Calculated properties

formula	space group	system	measured	functional	remark	result
SrAg$_{2}$ intermetallic	Imma	-	volume = 25.57 Å³/atom (diffraction)	PET-OMat-S (machine-learned potential)	-	average volume per atom 26 A^3/atom
CuBi intermetallic	P6$_{3}$/mmc	-	-	GGA-PBE	-	electronic density of states near the Fermi level (within about 0.2 eV) 0.399 states/eV per atom; average Fermi velocity 8.901 10⁵ m/s
In6P4SbAs	C222	-	-	LDA	doubtful: it includes the strain energy of another functional's geometry	ΔH$_{mix}$ relative to In$_{3}$P$_{2}$As (I$\bar{4}$m2) and In$_{3}$P$_{2}$Sb (I$\bar{4}$m2) 1.952 meV atom⁻¹
Bi2Te3	-	Si substituting for Bi in a sheet, 12.5% Si	-	GGA-PBEsol	-	work function φ 5.0 eV
TlI	Fm-3m	neutral Tl vacancy, 32-atom cell	undoped TlI (Cmcm): band gap = 2.8 eV	BLYP	-	computed widest DOS gap near the Fermi level E$_{F}$ 2.214 eV; computed energy separation between the highest filled and lowest empty states 0.000 eV
AuAgSn$_{2}$ intermetallic	P$\bar{3}$m1	(10$\bar{1}$0) facet, 11.2 Å film	-	LDA	-	electronic density of states near the Fermi level (within about 0.2 eV) 0.495 states/eV per atom
Ta$_{2}$GaAg$_{5}$ intermetallic	P$\bar{4}$m2	-	-	MACE-MPA-0 (machine-learned potential)	-	average volume per atom 17 A^3/atom
2H-WSSe	-	sheet, 2 layers	WSSe (P3m1): optical gap = 1.9 eV (film, 1 layer, 0 K, photoluminescence)	LDA	-	computed electronic band gap 1.0 eV
SnGeSi14	Amm2	-	-	TPSS	doubtful: it includes the strain energy of another functional's geometry	heat of formation 0.0 eV per atom
BaPtZnGa intermetallic	R3m	neutral gallium vacancy (V$_{\mathrm{Ga}}$), 32-atom cell, from the pure elements	-	r²SCAN	doubtful: it includes the strain energy of another functional's geometry	formation enthalpy 1.7 eV
RuGeO$_{4}$ (010) surface	Cmmm	6.3 Å film	-	GGA-PBE	doubtful	work function φ 6.2 eV
zinc-blende gallium arsenide (110) surface	F$\bar{4}$3m	12.2 Å film	-	GGA-PBE	-	average nearest-neighbour interatomic distance 2.482 Å; film thickness t from the outermost nuclear positions 10.69 Å; shortest interatomic distance 2.466 Å
vanadium chloride (V$_{2}$Cl)	C222	(001) facet, 17.2 Å film	-	LDA	doubtful: it includes the strain energy of another functional's geometry	γ$_{surf}$ 4.4 J m⁻²
Mo$_{2}$SSe$_{3}$	P3m1	-	-	HSE	-	computed widest DOS gap near the Fermi level E$_{F}$ 1.264 eV; computed energy separation between the highest filled and lowest empty states 1.264 eV
HfSe2	P21/c	(001) surface, 6.6 Å film	-	r²SCAN	-	average nearest-neighbour interatomic distance 2.529 Å; film thickness t from the outermost nuclear positions 5.673 Å; shortest interatomic distance 2.410 Å
gallium aluminum oxide (GaAlO$_{3}$)	R$\bar{3}$	(0001) facet, 17.9 Å film	-	HSE06@PBE	-	E$_{vac}$ − E$_{CBM}$ 2.6 eV